Computed values

PdNi3GeSi3 in Pm was studied in SCAN, where its calculated band gap equals 0.00 eV.
Within DFT (LDA), CoNiAsI in P3m1 is found to have a calculated band gap of 0.00 eV.
IrNi2CuAl2 in P-4m2 was studied in DFT-PBEsol, where its calculated band gap equals 0.00 eV.
Within HSE06@PBE, ordered AlAs$_{0.5}$Sb$_{0.5}$ in R3m (ε$_{biax}$ = -0.5% in the (0001) plane) is found to have a calculated band gap of 1.11 eV.
Within DFT (r2SCAN), TaRuS$_{4}$ in P2$_{1}$/c (at 15 GPa) is found to have a calculated band gap of 0.00 eV.
Within HSE06@PBE, LiCaP in P$\bar{6}$2m (ε$_{biax}$ = +2% in the (0001) plane) is found to have a calculated band gap of 2.36 eV.
Within GW (G0W0@PBE), InOBr (indium oxide bromide) in Pmmn (uniaxial [010] strain of +1.5%) is found to have a calculated band gap of 3.40 eV.
Sr$_{6}$N$_{2}$BiAs in Fm$\bar{3}$m was studied in HSE06@PBE, where its calculated band gap equals 1.31 eV.
Within HSE06@PBE, a 2D form of ordered GaTe$_{0.5}$Se$_{0.5}$ (uniaxially strained by +2% along a shortest lattice vector, transverse dimensions unchanged) is found to have a calculated band gap of 1.75 eV.
Within DFT (r2SCAN), TiAs (titanium monoarsenide) in Fm$\bar{3}$m is found to have a calculated band gap of 0.00 eV. Experiment gives TiAs (P63/mmc) a band gap of 0 eV (metallic, no gap).
Within mBJ, ordered Mg$_{0.5}$Zn$_{0.5}$O in R$\bar{3}$m is found to have a calculated band gap of 4.56 eV. In the lab, Mg0.5Zn0.5O (alloy) shows a band gap of 4.5 eV (film, metastable solid solution).
Within DFT (r2SCAN), CSi$_{9}$ in I$\bar{4}$ is found to have a calculated band gap of 0.97 eV.
Within DFT (r2SCAN), orthorhombic calcium dichloride in Pnnm is found to have a calculated band gap of 6.07 eV. Experiment gives CaCl2 (Pnnm) a band gap of 10.5 eV (single crystal, XPS and quantum yield).
Within RPBE, Mn$_{6}$AgZnN$_{2}$ in P4/mmm (uniaxial [110] strain of +2%) is found to have a calculated band gap of 0.00 eV.
Within WC, Co3Ag in Imm2 (+4.5% shear strain between [001] and [010]) is found to have a calculated band gap of 0.00 eV.
Within GW (G0W0@PBE), Ga$_{2}$AlP$_{3}$ in P3m1 (uniaxial [0001] strain of +1%) is found to have a calculated band gap of 2.18 eV.
LaScSi$_{2}$O$_{7}$ in C2 (at 16 GPa) was studied in GW (G0W0@PBE), where its calculated band gap equals 7.63 eV.
rock-salt lithium iodide was studied in DFT (r2SCAN), where its calculated band gap equals 5.00 eV. Measurements on it find a band gap of 5.9 eV.
Within DFT (LDA), Hf2GeO6 in Immm is found to have a calculated band gap of 0.66 eV.
ZnSiO3 in Cm (-2% uniaxial strain along [001]) was studied in DFT (r2SCAN), where its calculated band gap equals 1.59 eV.
SrSn$_{6}$N$_{8}$ in Imm2 was studied in DFT-PBEsol, where its calculated band gap equals 1.52 eV.
LaLuAl$_{2}$O$_{6}$ in I$\bar{4}$2m (at 12 GPa) was studied in PBE+D3, where its calculated band gap equals 3.90 eV.
Zn3CdSnSiO8 in R3m was studied in r²SCAN+D3(BJ)-ATM, where its calculated band gap equals 1.79 eV.
Within rSCAN, Zr$_{2}$CN in R$\bar{3}$m is found to have a calculated band gap of 0.00 eV.
CaSrTi2O6 in Pmm2 was studied in PBE0+D3(BJ), where its calculated band gap equals 4.34 eV.
ordered AlP$_{0.8}$As$_{0.2}$ in I$\bar{4}$ (ε = +2.4% along [001], all other strain components zero) was studied in DFT (r2SCAN), where its calculated band gap equals 1.84 eV.
Within HSE06@PBE, ordered In$_{0.5}$Ga$_{0.5}$P in P3m1 (uniaxial [1$\bar{1}$00] strain of -1%) is found to have a calculated band gap of 1.27 eV. In the lab, unstrained In0.5Ga0.5P (alloy, F-43m) shows a band gap of 1.9 eV (295 K).
Within vdW-DF-cx, Ru$_{3}$Ir in P$\bar{3}$m1 is found to have a calculated band gap of 0.00 eV.
Within HSE06@PBE, InGa2AlP4 in Pm (+1.5% biaxial strain in the (010) plane) is found to have a calculated band gap of 1.65 eV.
GeSi$_{11}$ in P$\bar{4}$m2 (ε$_{biax}$ = +1.2% in the (001) plane) was studied in DFT (r2SCAN), where its calculated band gap equals 0.53 eV.
Within WC, ordered Sc$_{0.5}$Ga$_{0.5}$N in Imma (remark: doubtful: the gap is so narrow that the bands may be crossed or inverted) is found to have a calculated band gap of 0.03 eV.
ZnGaAlO$_{4}$ in Imma (+4.5% biaxial strain in (100), no Poisson relaxation) was studied in PBE0@PBE, where its calculated band gap equals 4.91 eV.